| Formula | Space group | System | Method | Computed energy gap [eV] | expt. |
|---|---|---|---|---|---|
| trigonal Ga6N4PAs | P3m1, trigonal | - | PBEsol+D3 | 0.00 | - |
| Cu2CdSiS2Te2 | C2 | +1% uniaxial strain along [001] | DFT-HSE06 | 1.64 | - |
| ZrNiAl-type SnPdLa | - | uniaxial strain ε = +3% along [11-20] | DFT (LDA) | 0.00 | - |
| rhombohedral Al2In3N3As2 | R3m, rhombohedral | - | DFT-PBEsol | 0.00 | - |
| tetragonal Au2Mn | I4/mmm, tetragonal | at the lattice parameters of TiAu2 | HISS | 0.00 | - |
| tetragonal Al3Co4Si | P4/mmm, tetragonal | - | DFT-HSE06 | 0.00 | - |
| SrCaTi2SnO8 | Cm | - | Hartree-Fock | 13.69 | - |
| tetragonal Ga2In2Ba | I4/mmm, tetragonal | +3.6% biaxial (110) strain at constant perpendicular cell length | DFT-HSE06 | 0.00 | - |
| rhombohedral Sc3S2 | R-3m, rhombohedral | [11-20]–[0001] shear strain: +6.75% | DFT (LDA) | 0.00 | - |
| delafossite CuInO2 | - | - | vdW-DF-cx | 0.36 | - |
| tetragonal In6Pt | P4/mmm, tetragonal | - | HISS+SOC | 0.00 | - |
| tetragonal PbHgS2 | P-4m2, tetragonal | at 1.5 GPa | AM05 | 0.51 | - |
| rhombohedral Ag4BaSb2 | R-3m, rhombohedral | at the lattice parameters of SrAg4Sb2 | DFT-HSE06 | 0.00 | - |
| tetragonal Pt2Ni | I4/mmm, tetragonal | - | DFT-r2SCAN | 0.00 | - |
| BeCdGe2As4 | I-4 | +2% uniaxial strain along [001] | DFT-HSE06 | 0.96 | - |
| trigonal Zn3Cd3S2Te4 | P3m1, trigonal | - | CAM-B3LYP | 3.38 | - |
| tetragonal TaTe4 | P4/mcc, tetragonal | uniaxial strain ε = +0.8% along [001] | HISS+SOC | 0.00 | unstrained TaTe4 (P4/mcc): band gap = 0 eV (metallic, no gap) |
| orthorhombic TaNi6Sb | Cmmm, orthorhombic | - | DFT-HSE06 | 0.00 | - |
| PbZn2SeTe2 | Cm | on the lattice of PbCd2SeTe2 | DFT-HSE06 | 1.72 | - |
| tetragonal Al8CoFeMn2 | I4/mmm, tetragonal | - | DFT-PBEsol | 0.00 | - |
| orthorhombic Zr3Sc | Pmm2, orthorhombic | at the lattice parameters of YZr3 | DFT-HSE06 | 0.00 | - |
| SrSn2 | P-3m1 | - | DFT-r2SCAN | 0.00 | - |
| tetragonal AlY2LaC | P4/mmm, tetragonal | - | DFT-PBEsol | 0.00 | - |
| La2CoGe | R3m | - | DFT-HSE06 | 0.00 | - |